DFT results

| crystal | symmetry | system | lab value | theory | remark | result |
|---|---|---|---|---|---|---|
| Al3BP3As | Pmm2 | As-site Sb (Sb_As), 1 out of 4 | - | vdW-DF3-opt1 | doubtful: it includes the strain energy of another functional's geometry | substitution energy 1.3 eV |
| NiAs-type barium monoxide | - | - | BaO (rocksalt, Fm-3m): band gap 4.0 eV | r2SCAN+rVV10 | - | theoretical band gap 2.9 eV |
| Sc3SiSe | - | (100) film, about 15 Å thick (on the ordered crystal's own axes) | - | PBEsol | - | work function 3.1 eV |
| PtCu2 | P-3m1 | (10-10) slab, 4.6 Å thick | - | HSE06 | doubtful | work function 5.0 eV |
| Hf5S6Se4 | C2/m | ultrathin sheet, 2-layer stack | bulk HfS1.2Se0.8 (alloy, CdI2-type layered hexagonal, P-3m1): band gap 1.66 eV (300 K, optical absorption) | HISS | - | theoretical band gap 2.0 eV |
| Sr8Ir4Co3Pt | R3m | - | - | SevenNet-l3i5 (machine-learned potential) | - | elastic constant C11 86.91 GPa; elastic constant C12 57.57 GPa; elastic constant C13 0.89 GPa; elastic constant C33 2.83 GPa; elastic constant C44 0.19 GPa; highest zone-centre vibration of the computed cell 246.0 cm⁻¹ |
| TiRh2Al | I4/mmm | (100) surface, 6.2 Å film | - | HSE06 | - | theoretical band gap 0.0 eV |
| Mg15ReP8N24 | P1 | - | - | TM | doubtful | theoretical widest gap near the Fermi level 1.095 eV |
| Zr2Co2Sn | - | (100) film, about 11 Å thick (on the ordered crystal's own axes), with Ir for the outermost Co | - | HISS | - | theoretical band gap 0.0 eV |
| Ga8N3P3Sb2 | Pm | - | - | v2-sregTM | - | density of states within about 0.4 eV of the Fermi level 0.080 states/eV per atom |
| InGa4Al | C2/m | - | - | PBEsol | - | shortest distance between two atoms 2.613 Å |
| Sc2CF2 | R-3m | - | - | SevenNet-l3i5+D3(BJ) (machine-learned potential) | - | energy of formation -2.5 eV per atom |
| Sn2SSe | Pmc21 | - | - | GLLB-SC | - | theoretical smallest direct gap 1.455 eV |
| gray arsenic | R-3m | substitutional Sn dopant (Sn_As), 1 out of 54 | - | PET-OMAD-S+D3(BJ) (machine-learned potential) | doubtful: it relaxed to a cell whose proportions differ from the given one's by over 8% | substitution energy -0.1 eV |
| β-gallium(II) sulfide | - | S-site Pb (Pb_S), 1 out of 16 | - | PBEsol+D3(BJ) | doubtful: the moment doesn't fit the electron count, so bands are partly filled on this k-mesh | net spin moment of the cell 0.625 μB; largest spin moment on one atom 0.226 μB |
| Ruddlesden-Popper Ba2ZrO4 | I4/mmm | Zr-site Zn (Zn_Zr), 1 out of 5 | - | r2SCAN | - | substitution energy 10.1 eV |